Calculated properties

Crystal; Symmetry; Case; Theory; Result; measured
NbO (niobium oxide); Pm-3m; +3% biaxial strain in the (110) plane; r²SCAN; volume 13 Å^3/atom; unstrained NbO (Pm-3m): volume 12.44 Å³/atom (diffraction)
BiO2 (bismuth oxide); C2/c; -; GGA-PBEsol; formation energy per atom -1.1 eV atom⁻¹; -